DFT results

crystal  space group  measured  method  aggregate shear modulus [GPa]  isotropic Young's modulus [GPa]  Poisson's ratio (polycrystalline average)  stiffness matrix element C11 [GPa]  stiffness matrix element C12 [GPa]  stiffness matrix element C13 [GPa]
YAB (YAl3(BO3)4)  -  C11 404.7 GPa (295 K, ultrasonic pulse-echo), C12 211.4 GPa (295 K, ultrasonic pulse-echo), C13 97.5 GPa (295 K, ultrasonic pulse-echo)  SCAN  92.4  241  0.307  426  217  100
spinel MnFe2O4  Fd-3m, no. 227  -  BLYP  53.1  142  0.336  192  120  120
CsCl-type CsI  Pm-3m  shear modulus 7.28 GPa (CsCl type, 295 K, Hill average of measured single-crystal constants, ultrasonic pulse), Young's modulus 18 GPa (cubic, polycrystal, 293 K), Poisson's ratio 0.258 (CsCl type, 298 K, Hill average of measured single-crystal constants, ultrasonic pulse), C11 24.6 GPa (300 K), C12 6.67 GPa (single crystal, 300 K)  r2SCANh  7.25  18.0  0.244  23.8  5.7  5.7
orthorhombic ZnSb  Pbca, no. 61  shear modulus 30.6 GPa (polycrystal, 295 K, from ultrasonic speeds and density), Young's modulus 80.6 GPa (single crystal, 300 K, Hill average of ultrasonic elastic constants), Poisson's ratio 0.253 (single crystal, 300 K, Hill average of ultrasonic elastic constants)  B3LYP  29.5  72.1  0.223  68.4  25.9  28.1
NiO  Fm-3m, no. 225  shear modulus 84 GPa (298 K, fully dense), Young's modulus 220 GPa (298 K, fully dense), Poisson's ratio 0.28 (single crystal, 298 K), C11 271 GPa (298 K, ultrasonic), C12 125 GPa (NaCl-type, 296 K)  B3LYP  101  258  0.281  345  122  122
BaB6  Pm-3m, no. 221  Young's modulus 385 GPa (CaB6 type)  HSE06 hybrid DFT  140  320  0.148  406  24.3  24.3
rutile ZnF2  -  shear modulus 39.37 GPa (rutile, 296 K, Hill average from single-crystal elastic constants, ultrasonic pulse), Poisson's ratio 0.341 (rutile, 298 K, Hill average of single-crystal constants, ultrasonic pulse), C11 125.5 GPa, C12 91.8 GPa, C13 83 GPa  revPBE+D3  31.1  84.3  0.355  107  87.9  80.8
skutterudite RhAs3  -  -  MS2  84.0  207  0.235  251  70.6  70.6
cubic KNbO3  -  C11 255 GPa (cubic perovskite), C12 80 GPa (cubic perovskite)  rVV10  113  279  0.237  383  73.9  73.9
filled skutterudite CeFe4P12  Im-3, no. 204  -  PBE0  145  335  0.160  372  61.0  61.0
Fe2P  P-62m, no. 189  -  rev-vdW-DF2  87.6  232  0.323  325  134  187
Sr  Fm-3m, no. 225  shear modulus 6.03 GPa, Young's modulus 15.7 GPa (fcc, 300 K, annealed), Poisson's ratio 0.28 (α (A1), 298 K), C11 17 GPa (from measured phonon spectra), C12 9.9 GPa (single crystal, 298 K)  revPBE+D3  6.81  17.1  0.252  14.0  10.2  10.2
chalcopyrite CdGeAs2  I-42d, no. 122  shear modulus 29.5 GPa, Young's modulus 76.2 GPa, Poisson's ratio 0.315, C11 94.5 GPa (tetragonal, single crystal, 298 K), C12 60.5 GPa (single crystal), C13 59.7 GPa (chalcopyrite, single crystal, 290 K, ultrasonic wave velocity)  LAK  28.2  72.2  0.280  81.5  42.8  42.8
CsCl-type TmCd  Pm-3m  -  BEEF-vdW  27.2  70.7  0.300  75.6  50.7  50.7
NaCl-type TbN  -  -  BLYP  113  271  0.198  292  78.2  78.2
ZrGeO4  I41/a, no. 88  -  r2SCAN+D4  99.6  261  0.312  426  182  142
Cr3C2  Pnma  shear modulus 182 GPa (polycrystal, ultrasonic interferometry), Young's modulus 400 GPa, Poisson's ratio 0.26 (polycrystal, ultrasonic interferometry)  rVV10  162  414  0.277  462  212  227
Re2P  Pnma, no. 62  -  PBE+D3  200  496  0.242  674  215  203
cubic Co3O4  -  shear modulus 83.7 GPa (polycrystal, 295 K, resonant ultrasound spectroscopy), Young's modulus 219 GPa (polycrystal, 295 K, resonant ultrasound spectroscopy), Poisson's ratio 0.308 (polycrystal, 295 K, resonant ultrasound spectroscopy)  vdW-DF-cx  80.0  215  0.341  317  178  178
NaCl-type YbS  -  -  r2SCANh  50.9  119  0.173  158  12.1  12.1
CaIrO3  Cmcm, no. 63  -  vdW-DF-cx  76.6  200  0.308  387  106  81.7
rock salt BaS  -  -  revPBE  23.1  57.6  0.248  79.6  17.4  17.4
LiN3  C2/m  -  DFT-LDA  25.8  65.8  0.275  92.4  26.8  25.6
pyrochlore Y2Ti2O7  Fd-3m, no. 227  C11 329.5 GPa (single crystal, resonant ultrasound spectroscopy)  r2SCAN+rVV10  112  286  0.270  367  128  128
delta-Ni2Si  -  Young's modulus 160.88 GPa  RPBE  57.9  157  0.353  193  139  134
diamond (C)  -  shear modulus 540 GPa (diamond), Young's modulus 1000 GPa (diamond), Poisson's ratio 0.069 (isotropic average of measured elastic constants), C11 1076.4 GPa (cubic, 298 K), C12 125 GPa (diamond, single crystal, 298 K, adiabatic)  OFR2  515  1107  0.0738  1046  126  126
AgAuTe4  P2/c  -  r2SCAN+D4  20.0  50.3  0.254  62.7  25.5  23.2
cubic Hf3N4  -  -  SCAN  131  331  0.267  436  137  137
Cr2AlC MAX phase  P63/mmc  shear modulus 116 GPa (sample of density 5.1 g/cm3), Young's modulus 282 GPa (211 MAX phase), Poisson's ratio 0.2  rVV10  129  311  0.203  339  70.8  102
YCu2  Imma, no. 74  -  DFT-LDA  24.2  67.3  0.391  159  75.2  109
Be4Si2O7(OH)2  Cmc21  -  r2SCAN+rVV10  79.9  177  0.107  220  5.3  24.3
Ti2SnC MAX phase  -  shear modulus 83.9 GPa, Young's modulus 207.4 GPa, Poisson's ratio 0.24  revPBE  88.6  216  0.221  251  78.4  64.7